PtAgCuAl (Pmmm), at 9 GPa by PBEsol -> unit-cell parameter a 3.518 Å, unit-cell parameter b 3.825 Å, lattice parameter c 4.020 Å, ρ_calc 12.08 g/cm3, mean NN distance 2.599 Å, distance from copper to the closest atom in its first coordination shell 2.599 Å
Hf₂Ba₂P₃Cl₃ (P6̄m2), -1.5% (0001) biaxial strain by PBEsol -> unit-cell parameter a 6.587 Å, lattice parameter c 6.179 Å, ρ_calc 5.943 g/cm3, mean NN distance 2.717 Å, distance from hafnium to the closest atom in its first coordination shell 2.538 Å, d_max from Hf to its first coordination shell 2.745 Å
Mo₂W₂SeSTe₆ (Pm) by rev-vdW-DF2 -> unit-cell parameter a 5.977 Å, unit-cell parameter b 3.457 Å, lattice parameter c 13.96 Å, ρ_calc 8.269 g/cm3, mean NN distance 2.607 Å, β angle of the conventional unit cell 91.28 degrees
Ni₂Ho₃B₃C₃ (P6₃/m) by PBE -> unit-cell parameter a 8.214 Å, lattice parameter c 4.902 Å
Sc3Ni4Ge2Si2 (Immm) by PBE -> unit-cell parameter a 3.849 Å, unit-cell parameter b 6.529 Å, lattice parameter c 12.85 Å
Mo₂W₃C₅ (Cm) by PBEsol -> unit-cell parameter a 7.552 Å, unit-cell parameter b 2.900 Å, lattice parameter c 9.840 Å, ρ_calc 13.00 g/cm3, mean NN distance 2.185 Å, β angle of the conventional unit cell 107.7 degrees
Hf3TiO8 (I-42m), +1.2% uniaxial strain along [110] by r²SCAN -> unit-cell parameter a 4.994 Å, lattice parameter c 10.36 Å, ρ_calc 9.146 g/cm3, mean NN distance 1.968 Å, distance from oxygen to the closest atom in its first coordination shell 1.846 Å, d_max from O to its first coordination shell 2.222 Å
Al₃NiW (I4mm), under an applied pressure of 7.5 GPa by PBE -> unit-cell parameter a 3.078 Å, lattice parameter c 14.33 Å, ρ_calc 7.915 g/cm3, mean NN distance 2.562 Å, distance from nickel to the closest atom in its first coordination shell 2.487 Å, d_max from Ni to its first coordination shell 3.078 Å
VMoS₃Se (P3m1) by PBE+D3(BJ) -> unit-cell parameter a 3.177 Å, lattice parameter c 12.05 Å, ρ_calc 5.077 g/cm3, mean NN distance 2.392 Å, distance from selenium to the closest atom in its first coordination shell 2.481 Å, d_max from Se to its first coordination shell 2.481 Å
VCr₃TaN₅ (Cm), uniaxial strain ∥ [010]: +2.4% by PBEsol -> unit-cell parameter a 11.53 Å, unit-cell parameter b 2.810 Å, lattice parameter c 5.394 Å, ρ_calc 8.738 g/cm3, mean NN distance 2.003 Å, distance from tantalum to the closest atom in its first coordination shell 2.079 Å
ZnCu₆Ge (P6̄m2) by PBEsol -> unit-cell parameter a 5.148 Å, lattice parameter c 4.182 Å, ρ_calc 8.986 g/cm3, mean NN distance 2.557 Å, distance from germanium to the closest atom in its first coordination shell 2.574 Å, d_max from Ge to its first coordination shell 2.575 Å
SnCu₄FeTb (Pnma) by PBE -> unit-cell parameter a 8.202 Å, unit-cell parameter b 5.151 Å, lattice parameter c 10.50 Å
Sc₂CdO₄ (I4̄), under an applied pressure of 4 GPa by PBEsol -> unit-cell parameter a 4.847 Å, lattice parameter c 9.462 Å, ρ_calc 3.978 g/cm3, mean NN distance 1.991 Å, average distance from the Sc site to its 4 nearest neighbors 1.962 Å
Al₂Ga₂P₃As (Cm) by PBE -> unit-cell parameter a 14.59 Å, unit-cell parameter b 3.924 Å, lattice parameter c 6.795 Å, ρ_calc 3.484 g/cm3, mean NN distance 2.395 Å, β angle of the conventional unit cell 117.7 degrees
WNbO₄ (Cmmm) by PBE -> unit-cell parameter a 7.036 Å, unit-cell parameter b 7.095 Å, lattice parameter c 2.794 Å, ρ_calc 8.111 g/cm3, mean NN distance 2.006 Å, distance from niobium to the closest atom in its first coordination shell 2.052 Å
rhombohedral TiBaO₃ (R3m), uniaxial strain ∥ [0001]: +2% by PBE -> unit-cell parameter a 5.740 Å, lattice parameter c 7.239 Å, ρ_calc 5.625 g/cm3, mean NN distance 2.053 Å, distance from oxygen to the closest atom in its first coordination shell 1.863 Å, d_max from O to its first coordination shell 1.863 Å [experiment: unstrained TiBaO3 (R3m): a = 5.657, c = 6.957 Å (diffraction); unstrained TiBaO3 (phase II): density = 6.02 g/cm³ (calculated density, as from X-ray cell)]
AgScBr₄ (P2/m) by PBE+D3(BJ) -> unit-cell parameter a 6.203 Å, unit-cell parameter b 3.893 Å, lattice parameter c 7.006 Å, ρ_calc 4.638 g/cm3, mean NN distance 2.681 Å, β angle of the conventional unit cell 91.20 degrees
GaAlSb2 (Cm) by PBE -> unit-cell parameter a 6.288 Å, unit-cell parameter b 5.585 Å, lattice parameter c 6.271 Å, ρ_calc 5.908 g/cm3, mean NN distance 2.835 Å, β angle of the conventional unit cell 119.7 degrees
TiSiC₂ (P3m1), -0.5% (112̄0) biaxial strain by PBEsol -> unit-cell parameter a 3.185 Å, lattice parameter c 20.94 Å, ρ_calc 3.595 g/cm3, mean NN distance 1.925 Å, distance from titanium to the closest atom in its first coordination shell 1.968 Å, d_max from Ti to its first coordination shell 2.079 Å
BaSrF2Cl2 (Imma), -1% uniaxial strain along [010] by PBE -> unit-cell parameter a 6.090 Å, unit-cell parameter b 6.062 Å, lattice parameter c 14.44 Å, ρ_calc 4.161 g/cm3, mean NN distance 2.770 Å, distance from barium to the closest atom in its first coordination shell 2.673 Å
TiTaSi4 (P21/m), +1% biaxial strain in the (001) plane by LDA -> unit-cell parameter a 7.062 Å, unit-cell parameter b 3.592 Å, lattice parameter c 6.972 Å, ρ_calc 6.619 g/cm3, mean NN distance 2.494 Å, distance from tantalum to the closest atom in its first coordination shell 2.607 Å
GeSi₂N₄ (Cc), uniaxial strain ∥ [010]: +0.5% by PBE -> unit-cell parameter a 6.560 Å, unit-cell parameter b 9.440 Å, lattice parameter c 5.717 Å, ρ_calc 4.228 g/cm3, mean NN distance 1.763 Å, distance from silicon to the closest atom in its first coordination shell 1.728 Å
Ge₂Sn₂S₃Se (Pm) by PBEsol -> unit-cell parameter a 6.807 Å, unit-cell parameter b 3.937 Å, lattice parameter c 7.046 Å, ρ_calc 5.196 g/cm3, mean NN distance 2.622 Å, β angle of the conventional unit cell 109.3 degrees
ZnCd₃S₄ (Cm), uniaxial strain ∥ [100]: -1.2% by r²SCAN -> unit-cell parameter a 14.88 Å, unit-cell parameter b 4.075 Å, lattice parameter c 7.060 Å, ρ_calc 4.629 g/cm3, mean NN distance 2.437 Å, distance from cadmium to the closest atom in its first coordination shell 2.505 Å